First-principles data

Compound & Symmetry & System & Theory & Remark & Result & lab value \\
\hline
Sr₃Ga₂O₆ & I4/mmm, #139 & - & DFT (r2SCAN) & - & volume 13.7 Å³/atom & - \\
Ta4VW & P4mm & - & DFT-PBEsol & - & volume 16.6 Å³/atom & - \\
Ba₂ZnMoO₆ & Fm-3m, #225 & - & DD-RSH-CAM & - & theoretical smallest direct gap 4.622 eV & - \\
Hf₃S₅Se & Cm, #8 & sheared by +1.5% between the [010] and [100] axes & HSE06+D3 & - & theoretical smallest direct gap 1.904 eV; hole mass (harmonic mean over directions) 0.343 m_e; energy relative to the unstrained cell 0.300 meV/atom; shear stress 0.268 GPa & unstrained Hf3S5Se (alloy, P-3m1): band gap = 1.73 eV (300 K, optical absorption edge) \\
C₄H₂N₂O₄ & P2₁/c, #14 & under 4.5 GPa pressure & r²SCAN+D3(BJ) & without LO-TO splitting & highest zone-center phonon 3220 cm-1 & - \\
CoTi₃Cu₄ & P4mm, #99 & - & MACE-MPA-0 (machine-learned potential) & - & elastic constant C44 70.65 GPa; Poisson's ratio (Hill average) 0.374 & - \\
NiCoAl₂ & P4/mmm, #123 & - & WC & - & formation energy -0.63 eV/atom & - \\
Ca₂LuAgTe₄ & P2/m, #10 & - & DFT (r2SCAN) & - & mean distance from the Lu site to its 6 nearest neighbours 3.052 Å & - \\
B5PAs3Sb & R3m & +3% biaxial strain in the (10-10) plane & DFT (r2SCAN) & - & theoretical band gap 0.24 eV & - \\
Ni₃Sb & P6₃/mmc, #194 & under 15 GPa pressure & LAK & - & density of states within about 0.2 eV of the Fermi level 0.666 states/eV per atom & - \\
YCu2O4 & I41/a & -1.5% biaxial strain in the (001) plane & PBEsol+DMFT & - & largest lasting moment of a d shell in the paramagnet 0.323 μB; largest instantaneous moment of a d shell 0.863 μB; mass enhancement of the quasiparticles 2.072 & - \\
Mg₂RuH₆ & Fm-3m, #225 & uniaxially strained by -2% along [111] & DFT-PBEsol & - & energy relative to the unstrained cell 1.617 meV/atom; uniaxial stress, positive in tension -2.878 GPa & - \\
LaAg₂InO₂Se₂ & P4mm, #99 & - & vdW-DF2 & - & volume 21.9 Å³/atom & - \\
BeZnSi₂As₄ & C2, #5 & - & DFT-PBEsol & - & formation energy -0.18 eV/atom & - \\
CsCl-type CoGa & - & under 5 GPa pressure & CHGNet 0.3.0 (machine-learned potential) & - & volume 11.6 Å³/atom & CoGa (Pm-3m) at ambient pressure: volume = 11.92 Å³/atom (diffraction) \\
Zr₂Pt₂Se₅Te₃ & P3m1, #156 & -1.2% (0001) biaxial strain & rev-vdW-DF2 & - & volume 24.5 Å³/atom & - \\
Zr4NbGa3 & I4/mmm & - & DFT (r2SCAN) & - & density of states within about 0.2 eV of the Fermi level 0.361 states/eV per atom & - \\
Ag₂InGaO₄ & P-31m, #162 & - & M06-HF & - & onset of strong absorption (10 per μm) 11.71 eV; reflectance at 589 nm 6.647 %; refractive index at 589 nm 1.695; extinction coefficient at 589 nm 0.000; refractive index at 193 nm 1.789; extinction coefficient at 193 nm 0.000 & - \\
V₅ReFe₄ & P4/mmm, #123 & - & DFT (r2SCAN) & doubtful; without LO-TO splitting & highest zone-center phonon 321 cm-1 & - \\
MgTaPd₆ & P4/mmm, #123 & - & SevenNet-0 (machine-learned potential) & without LO-TO splitting & highest zone-center phonon 206 cm-1 & - \\
CdIrLi₂ & I4/mmm, #139 & - & PET-OMat-S (machine-learned potential) & - & volume 14.9 Å³/atom & - \\
MoPd₅ & P-62m, #189 & - & optB88-vdW & - & density of states within about 0.2 eV of the Fermi level 0.998 states/eV per atom & - \\
Sr₃MnFeO₇ & Cmmm, #65 & - & HSE12s & doubtful: it includes the strain energy of another functional's geometry & energy relative to the I4mm order -5.110 meV/atom & - \\
HfRh & P4/mmm, #123 & using the TaRh cell parameters & DFT (r2SCAN) & - & density of states within about 0.2 eV of the Fermi level 0.781 states/eV per atom; mean Fermi velocity 6.282 10⁵ m/s; shear modulus (Hill average) 50.36 GPa; Young's modulus (Hill average) 142.0 GPa; elastic constant C11 416.0 GPa; elastic constant C12 147.3 GPa & - \\
ZrMnPt₂ & P4/mmm, #123 & - & SCAN+rVV10 & - & magnetic moment 0.74 μB/atom & - \\
Mn₂PtPdNi₂ & P4/mmm, #123 & under 2 GPa pressure & DFT (r2SCAN) & - & magnetic moment 1.67 μB/atom & - \\
Ir₃Cu₅ & P4mm, #99 & - & DFT-PBEsol & - & formation energy 0.15 eV/atom & - \\
NaReF₆ & R-3m, #166 & - & SevenNet-l3i5 (machine-learned potential) & without LO-TO splitting & highest zone-center phonon 638 cm-1 & - \\
1T-Nb2CS2 & P-3m1 & - & BEEF-vdW & - & volume 16.9 Å³/atom & volume = 15.82 Å³/atom (diffraction) \\
MgMnCo₂ & R-3m, #166 & using the MgMnRh₂ cell parameters & HSEsol & - & theoretical band gap 0.00 eV & - \\
Ca₂CrO₄ & I4/mmm, #139 & sheared by +3% between the [110] and [001] axes & SevenNet-l3i5 (machine-learned potential) & - & energy relative to the unstrained cell 2.074 meV/atom; shear stress 1.827 GPa & - \\
InBiS₂ & R-3m, #166 & - & OFR2 & - & density of states within about 0.2 eV of the Fermi level 0.138 states/eV per atom & - \\